DFT results

Mg3Li2Au (space group P-3m1) by DFT (PBEsol) -> lattice constant a 4.646 Å, lattice constant c 5.734 Å, density 4.397 g/cm³, mean distance to the nearest neighbour 2.776 Å, shortest distance between two atoms 2.737 Å
LaIrSi3 (space group I4mm) by r2SCAN+rVV10 -> density of states within about 0.2 eV of the Fermi level 0.300 states/eV per atom
Al3GaSb2Bi2 (space group C2) by PET-OMat-S+D3(BJ) (machine-learned potential) -> formation energy 0.06 eV per atom
GeSSe, sheet by DFT (PBEsol) -> density of states within about 0.4 eV of the Fermi level 0.194 states/eV per atom
YSc2N3 (space group Immm), (010) surface, thickness t = 9.3 Å by RPBE (remark: doubtful: it includes the strain energy of another functional's geometry) -> surface energy 0.83 J/m²
MoWV2O8 (space group P1) by SCAN -> density of states within about 0.4 eV of the Fermi level 0.386 states/eV per atom
lithium niobite (space group P63/mmc), neutral missing niobium atom, supercell of 32 atoms by DFT-LDA -> theoretical widest gap near the Fermi level 0.237 eV, theoretical gap between filled and empty levels 0.000 eV
Ba2PCl (space group R-3m), neutral phosphorus antisite on the chlorine site, 28-atom supercell, referenced to the pure elements by PBEsol+D3 (remark: doubtful: it includes the strain energy of another functional's geometry) -> formation energy 4.41 eV
niobium (space group I4/mmm), with +1.5% equibiaxial strain applied parallel to (001) by r2SCAN+D3(BJ) (remark: doubtful) -> density of states within about 0.4 eV of the Fermi level 1.292 states/eV per atom
BaSeS (space group Cc) by DFT (PBEsol) -> lattice constant a 9.308 Å, lattice constant b 4.812 Å, lattice constant c 9.135 Å, density 4.529 g/cm³, mean distance to the nearest neighbour 2.581 Å, β of the conventional cell 117.1 °
SnS2, neutral Sn-on-S antisite in a sheet, 36-atom cell by AM05 (remark: doubtful) -> electron affinity 5.32 eV
ScNi2 (space group Fd-3m), aluminum-on-nickel substitution, 1 in every 16 substituted by PET-OMat-S (machine-learned potential) -> substitution energy -0.54 eV
Ga2AlAs2Sb (space group P3m1), tin-on-aluminum substitution, 1 in every 4 substituted by PET-MAD-S 1.6 (machine-learned potential) -> substitution energy 1.15 eV
SnGePI (space group Pmn21), sheet, 1 layer by DFT-LDA -> electron affinity 4.44 eV
B2 TiFe, (110) surface, thickness t = 6.2 Å by DFT (r2SCAN) (remark: doubtful) -> work function 4.60 eV
ZrSiC2 (space group P3m1), (11-20) surface, thickness t = 4.9 Å by DFT (PBE) (remark: doubtful: it includes the strain energy of another functional's geometry) -> surface energy 1.58 J/m²
Ge4STe2Se, sheet by revTPSS -> electron affinity 3.26 eV
ScInGeSiO7 (space group P1) by SevenNet-0+D3(BJ) (machine-learned potential) -> formation energy -2.49 eV per atom
zinc selenide, (110) surface, thickness t = 12.0 Å by HSE06@PBE -> electron affinity 3.60 eV [experiment: electron affinity 4.12 eV ((110) face, photoemission ionisation energy minus band gap)]
WMo3 (space group R-3m), (0001) surface, 5.5 Å film by DFT (r2SCAN) -> density of states within about 0.2 eV of the Fermi level 0.965 states/eV per atom
TlBiF4 (space group P-421m) by DFT (PBEsol) -> mean electron effective mass 0.85 electron masses
Zr12MnNiTe4 (space group P-62m) by DFT (r2SCAN) -> density of states within about 0.4 eV of the Fermi level 0.712 states/eV per atom, shear modulus (Hill average) 62.80 GPa, Young's modulus (Hill average) 160.3 GPa, elastic constant C11 199.7 GPa, elastic constant C12 86.26 GPa, elastic constant C13 80.51 GPa
TiPdSi2 (space group Pmc21), (010) surface, thickness t = 14.3 Å by DFT (PBEsol) -> work function 4.72 eV
CdZn5S3Se3 (space group P3m1) by DFT (PBEsol) (remark: doubtful) -> mean electronic relative permittivity 6.968, long-wavelength refractive index (mean over directions) 2.640